Crystal  Space group  Case  Method  Remark  Result  experiment
Ni$_{8}$CN  Fm$\bar{3}$m, cubic  -  MACE-MPA-0 (machine-learned potential)  -  formation energy 0.10 eV/atom  -
Ge$_{4}$S$_{5}$Te$_{3}$  Cm, monoclinic  with the lattice vectors of Sn$_{4}$S$_{5}$Te$_{3}$  PBE+SOC  -  calculated E$_{g}$ 0.00 eV  -
alpha-PbO2-type GeO$_{2}$  -  -  RPBE  doubtful: it includes the strain energy of another functional's geometry  formation energy -1.35 eV/atom  GeO2 (hexagonal, P3121): formation enthalpy -558.35 kJ/mol (298 K)
TaNb5P6  Imm2  +1.2% biaxial strain in the (010) plane  DFT-LDA  -  calculated E$_{g}$ 0.00 eV  -
AlN  -  -  WC  -  cell volume per atom 10.5 Å³/atom  volume 10.43 Å³/atom (diffraction)
FeCr2O4  Fd-3m  -2% biaxial strain in the (001) plane  MACE-MPA-0 (machine-learned potential)  -  cell volume per atom 11.0 Å³/atom  unstrained FeCr2O4 (Fd-3m): volume 10.50 Å³/atom (diffraction)
Ba$_{2}$AlTaO$_{6}$  P4/mmm, tetragonal  -  DFT (PBE)  -  formation energy -2.98 eV/atom  -
KSrCl$_{3}$  P4/mbm, tetragonal  -  DFT (PBEsol)  -  calculated lowest direct bandgap 4.632 eV  -